CaMgSe2 (calcium magnesium selenide) (R-3m)
functional: DFT (r2SCAN)
net magnetic moment μ: 0.00 μ_B/atom

LiMnCr2O6 (R3)
functional: DFT (r2SCAN)
largest atomic magnetic moment: 2.55 μB
saturation magnetization: 0.00 T
energy of the lowest non-ferromagnetic order relative to the ferromagnetic state: -8 meV per magnetic atom

CaCo2 intermetallic (P63/mmc)
functional: DFT (r2SCAN)
net magnetic moment μ: 0.93 μ_B/atom

Ca2SiB7 (Pnma)
functional: DFT (r2SCAN)
bulk elastic modulus: 136 GPa

K4CrAgP3 (potassium chromium silver phosphide) (P21/m)
functional: r2SCAN+rVV10
atomic volume: 27.0 A^3/atom

Li3CuS2 (Ibam)
functional: DFT (r2SCAN)
E_form: -1.17 eV atom⁻¹

KIn2Br3 (Cmcm)
functional: r2SCAN+rVV10
calculated E_gap: 1.69 eV

Au2Be intermetallic (I4/mmm)
functional: DFT (r2SCAN)
density: 15.52 g/cm³
E_hull (compound itself excluded from the hull): -7 meV per atom
total density of states (TDOS) at E_F: 0.24 per eV per atom

Pt3AgZn4 (I4/mmm)
functional: DFT (r2SCAN)
bulk elastic modulus: 176 GPa

BaMg2MoO6 (barium magnesium molybdenum oxide) (P-1)
functional: DFT (r2SCAN)
density: 4.26 g/cm³
E_hull (compound itself excluded from the hull): 114 meV per atom
cohesive energy: 5.55 eV atom⁻¹

LiBaAgS2 (lithium barium silver sulfide) (I-4m2)
functional: r2SCAN+rVV10
net magnetic moment μ: 0.00 μ_B/atom

RePtAl3 intermetallic (P3m1)
functional: DFT (r2SCAN)
density: 9.53 g/cm³
E_hull (compound itself excluded from the hull): 261 meV per atom
cohesive energy: 5.26 eV atom⁻¹
total density of states (TDOS) at E_F: 0.32 per eV per atom

CsRb2Bi intermetallic (Fm-3m)
functional: r2SCAN+rVV10
E_form: -0.53 eV atom⁻¹

CaMg2Sb2 (calcium magnesium antimonide) (P-3m1)
functional: r2SCANh
net magnetic moment μ: 0.00 μ_B/atom

Sr3PbNiO6 (strontium lead nickel oxide) (R-3c)
functional: DFT (r2SCAN)
net magnetic moment μ: 0.00 μ_B/atom

LuFe2Si2 (lutetium iron silicide) (I4/mmm)
functional: DFT (PBE)
E_form: -0.66 eV atom⁻¹

HgCd4Se5 (mercury cadmium selenide) (P3m1)
functional: r2SCAN+rVV10
atomic volume: 28.5 A^3/atom

Bi2CuO4 (bismuth copper oxide) (P21/c)
functional: DFT (r2SCAN)
atomic volume: 14.8 A^3/atom
lab value: Bi2CuO4 (P4/ncc): volume = 14.96 Å³/atom (75 K, diffraction)

SiB3 (P2/m)
functional: HSE06, on the structure from r2SCAN, of the electrons alone, at long wavelengths
refractive index from the HSE06 hybrid functional: 3.111
HSE06-calculated refractive-index anisotropy Δn: 0.488

Hf2Br3Cl3 (Amm2)
functional: r2SCAN+rVV10
E_form: -1.75 eV atom⁻¹

KLaF4 (potassium lanthanum fluoride) (I41/amd)
functional: r2SCAN+rVV10
density: 4.20 g/cm³
E_hull (compound itself excluded from the hull): 33 meV per atom
cohesive energy: 5.48 eV atom⁻¹

BaNiC2 (barium nickel carbide) (P4/mmm)
functional: r2SCAN+rVV10
net magnetic moment μ: 0.00 μ_B/atom

SrZrSe3 (strontium zirconium selenide) (Pnma)
functional: DFT (PBE)
net magnetic moment μ: 0.00 μ_B/atom

Li8HfO6 (R-3)
functional: DFT (r2SCAN)
atomic volume: 8.8 A^3/atom

LiLaS2 (lithium lanthanum sulfide) (Cmmm)
functional: hybrid DFT (HSE06)
calculated smallest direct gap: 1.78 eV
density: 3.65 g/cm³

NbOCl2 (C2)
functional: r2SCAN+rVV10
net magnetic moment μ: 0.00 μ_B/atom

CdPo (F-43m)
functional: DFT (r2SCAN)
net magnetic moment μ: 0.00 μ_B/atom

Cr2O3 (R-3c)
functional: r2SCAN+U
E_form: -2.38 eV atom⁻¹
lab value: formation enthalpy = -1140 kJ/mol (trigonal, 298 K)

kesterite-type Cu2ZnGeS4
functional: HSEsol
atomic volume: 18.2 A^3/atom

V2Mo3Zn8Al7 intermetallic (I4/mmm)
functional: DFT (r2SCAN)
density: 6.43 g/cm³
E_hull (compound itself excluded from the hull): 21 meV per atom
cohesive energy: 3.38 eV atom⁻¹
total density of states (TDOS) at E_F: 0.20 per eV per atom

CsCu2Se3 (cesium copper selenide) (Cmcm)
functional: DFT (r2SCAN)
E_form: -0.44 eV atom⁻¹

Ge2HS4Br (P1)
functional: r2SCAN+D4
E_form: -0.40 eV atom⁻¹